Calculated properties

Q: What does SevenNet-0 (machine-learned potential) give for Na at the Ca position (NaCa) in infinite-layer CaCuO2 (1 in 8)?
A: The substitution energy is 3.46 eV.

Q: What does PET-OMAD-S (machine-learned potential) give for CuGaI2Br2 [C2/m] (remark: doubtful: it includes the strain energy of another functional's geometry)?
A: The enthalpy of formation is -0.52 eV per atom.

Task: estimate the SevenNet-l3i5 (machine-learned potential) result for a neutral W-on-Ti antisite in WTiS2Te2 [P-6m2] (24-atom cell, from the pure elements) (remark: doubtful: it includes the strain energy of another functional's geometry).
Answer: ΔEf 1.83 eV

Q: What does r²SCAN+rVV10 give for the (100) ScTaRu2Si2 surface [No. 31] (4.0 Å film) (remark: doubtful: it includes the strain energy of another functional's geometry)?
A: The surface energy per unit area is 2.50 J m-2.

In experiments on the (110) surface of GaP (F-43m), the ionisation energy is 5.95 eV ((110) face).
Q: What does PBE0@PBE give for the (110) face of GaP (gallium(III) phosphide) (3.9 Å film)?
A: The VBM depth below vacuum is 6.42 eV.

Task: estimate the PBE result for W2Si3Ge [Amm2].
Answer: mean atomic volume 14.1 Å^3/atom

Q: What does PBEsol give for the (100) TiZnTe4 surface [No. 10] (11.8 Å film)?
A: The work function is 5.08 eV.

Q: What does CHGNet 0.3.0 (machine-learned potential) give for the (010) AlB2N3 surface [No. 9] (8.0 Å film)?
A: The surface energy per unit area is 1.20 J m-2.

Task: estimate the PBEsol result for a neutral N vacancy (VN) (next to 2 Hf, 2 Ti and 2 Zr) in HfZr3Ti2N6 [No. 8] (36-atom cell).
Answer: density of states within about 0.4 eV of the Fermi energy 0.390 states/eV per atom

Task: estimate the PBE result for a neutral In vacancy (site 2 of 2) in ZnIn2Te4 [I-4] (35-atom cell).
Answer: cell spin magnetic moment 1 μB and largest local magnetic moment (spin contribution) 0.442 μB

Experiment gives Ga0.5Al1.5O3 (alloy, R-3c) a band gap of 7.88 eV (film, XPS energy-loss onset).
Q: What does HSE06@PBE give for a neutral O vacancy (VO) (site 2 of 6) in ordered Ga0.5Al1.5O3 [No. 8] (30-atom cell)?
A: The theoretical largest Eg near the Fermi energy is 3.306 eV and the theoretical electronic gap between occupied and empty levels is 3.306 eV.

Task: estimate the PBEsol result for a neutral Al interstitial in BaFe2Al9 [P6/mmm] (24-atom cell, from the pure elements).
Answer: ΔEf 1.38 eV

Q: What does PBE give for a neutral W vacancy (VW) in a sheet of NbWS3Se (36-atom cell)?
A: The density of states within about 0.4 eV of the Fermi energy is 0.484 states/eV per atom.

Q: What does rigid-ion Morse (force field) give for Zr2TiSi3O12 [No. 3]?
A: The mean atomic volume is 15.6 Å^3/atom.

Task: estimate the optB88-vdW result for ScTaSe2Te2 [No. 156].
Answer: density of states within about 0.4 eV of the Fermi energy 0.553 states/eV per atom

Task: estimate the PBE+D3(BJ) result for a neutral S vacancy (VS) in Al2S3 (aluminium sulphide) [No. 167] (40-atom cell, S-rich) (remark: doubtful: it includes the strain energy of another functional's geometry).
Answer: ΔEf 4.15 eV

Q: What does r²SCAN give for Ba2TiNbS6 [No. 164]?
A: The D_calc is 4.303 g/cc, the mean nearest-neighbor separation is 2.645 Å, the unit-cell parameter a is 6.858 Å, the c is 5.758 Å, the average distance from Ti to its 6 nearest neighbors is 2.447 Å and the average distance from Nb to its 6 nearest neighbors is 2.464 Å.

Q: What does PBEsol give for the (100) In3As2Sb surface [No. 119] (4.4 Å film)?
A: The electron affinity (EA) is 3.81 eV.

Task: estimate the PBE result for neutral W on the Hf site (WHf) (site 2 of 2) in Hf2ZrW3N6 [No. 174] (36-atom cell).
Answer: density of states within about 0.4 eV of the Fermi energy 0.208 states/eV per atom

Task: estimate the HSE06 result for Cd substituting for Fe in KFeTe2 [C2/c] (under +3% of biaxial strain in the (010) plane, 1 in 8) (remark: doubtful).
Answer: cell spin magnetic moment 4 μB

Experiment gives TaS2 (Fmm2) a volume of 35.06 Å³/atom (diffraction).
Q: What does LDA give for 1T-tantalum(IV) sulfide?
A: The mean atomic volume is 17.8 Å^3/atom.

Q: What does PBE give for the (11-20) ferroelectric lithium metatantalate surface [No. 161] (10.3 Å film) (remark: doubtful: it includes the strain energy of another functional's geometry)?
A: The surface energy per unit area is 1.21 J m-2.

Q: What does PBE+D3(BJ) give for In4GaSb4P [No. 44] (remark: doubtful: it includes the strain energy of another functional's geometry)?
A: The mixing energy relative to In4GaP5 and In4GaSb5 in the Imm2 structure is 35.37 meV atom⁻¹.

Task: estimate the PBE result for CoNiB [Fmmm].
Answer: magnetic moment per atom 0.22 μB per atom